Na-Li-Cu-Sn compound NaLi3Cu2Sn2 (space group R3m, rhombohedral) by r2SCAN, for the best-conducting or the mean polarisation -> lowest plasmon energy (best-conducting or mean polarization) 2.14 eV
Be2GeCN4 (space group I-4, tetragonal) by HSE -> calculated bandgap 4.7 eV
Ga2SnV4O10F2 (space group Cm) by r2SCAN+U (remark: the magnetic order is undecided) -> magnetization M 0.2 μ_B/atom
pyrochlore Gd2Mn2O7(331) surface by r²SCAN (remark: may be polar) -> surface energy σ 1.4 J/m2
Ba3BO4F(100) surface (space group I4/mcm, tetragonal) by r²SCAN (remark: perhaps lowered by a distortion) -> surface energy σ 0.5 J/m2
titanium platinum copper oxide (Ti3Pt2CuO) (space group Fd-3m, cubic) by r²SCAN -> magnetization M 0.0 μ_B/atom
γ-GaSe (space group R3m, rhombohedral) by HSE -> calculated bandgap 1.8 eV; vs experimental value: band gap = 2.0 eV
In2AsP (space group I-42d) by r2SCAN+rVV10 -> bulk modulus B 65 GPa
LiNbCoGa (space group F-43m) by r²SCAN -> E_f -0.3 eV/atom
Li2SiO3 (space group Cmc21), temperature: 300 by r²SCAN -> phonon thermal conductivity κ_ph in the direction where it is highest, from the Boltzmann equation with r2SCAN at 300 K 15.95 W/m·K, isotropic average of the lattice thermal conductivity tensor at 300 K without isotopic disorder (phonon Boltzmann equation, r2SCAN meta-GGA) 13.55 W/m·K, Γ_4ph/Γ_total of heat-carrying phonons at 300 K (r2SCAN, BTE) 7.0 %, phonon MFP at 50% of cumulative κ_L at 300 K from the Boltzmann transport equation with r2SCAN 46.4 nm, r2SCAN-BTE κ_l ∥ a at 300 K 11.29 W/m·K, r2SCAN lattice thermal conductivity κ_L in the b direction at 300 K from the phonon Boltzmann equation 12.85 W/m·K
palladium sulfide (PdS2) (space group P2_1/c, monoclinic) by r2SCAN+rVV10 -> bulk modulus B 49 GPa
Sc3SiSe2 (space group Immm) by r²SCAN -> magnetization M 0.0 μ_B/atom